Computed values

Crystal	Symmetry	System	Functional	Remark	Atomic volume [Å³/atom]	experiment
Nb4Cu3	P6/mmm	-	SCAN+rVV10	doubtful: the cell isn't fully relaxed	14.9	-
Ga2CaSe2Te2	Cccm, No. 66	-	hybrid DFT (HSE06)	-	28.8	-
Zn2BaAs2	P-3m1, No. 164	-	DFT (LDA)	-	22.9	Zn2BaAs2 (Pnma): volume 23.19 Å³/atom (diffraction)
SiGeO4	Cmmm	-	DFT (r2SCAN)	-	8.6	-
chalcopyrite copper indium telluride	-	-1% biaxial strain in the (001) plane	CHGNet 0.3.0 (machine-learned potential)	-	31.1	unstrained CuInTe2 (I-42d): volume 29.33 Å³/atom (diffraction)
Cd6Cs3Rb3AsP5	P31m, No. 157	-2.25% uniaxial strain along [1-100]	DFT (PBEsol)	-	30.5	-
trigonal selenium	-	+4.5% uniaxial strain along [11-20]	vdW-DF2	-	31.8	unstrained Se (P3221): volume 27.10 Å³/atom (diffraction)
BiAsSb2S3Te3	Pm, No. 6	-	r2SCAN+D3(BJ)	-	28.2	-
La2Pd2Al	Fdd2	-	DFT (PBEsol)	-	22.5	-
Sn2Cd2MgSe5	R3m, No. 160	R3m order with 20% unlike pairs	DFT (r2SCAN)	-	24.2	-
YbNi2As2	I4/mmm	-	hybrid DFT (HSE06)	-	16.0	-
A15 Mo3Al	Pm-3n	-2% uniaxial strain along [111]	MACE-MPA-0 (machine-learned potential)	-	15.2	-
HgPbS2	I-42d, No. 122	-	PET-MAD-S 1.6 (machine-learned potential)	-	26.8	-
RuZr2Ge2	P4/mbm, No. 127	+0.5% uniaxial strain along [110]	hybrid DFT (HSE06)	-	17.3	-
OsCo5Ga6	Immm	-	DFT (r2SCAN)	-	12.0	-
Cd2Hg4S3Se3	P3m1	+3.6% biaxial strain in the (0001) plane	PET-OMat-S (machine-learned potential)	-	29.9	-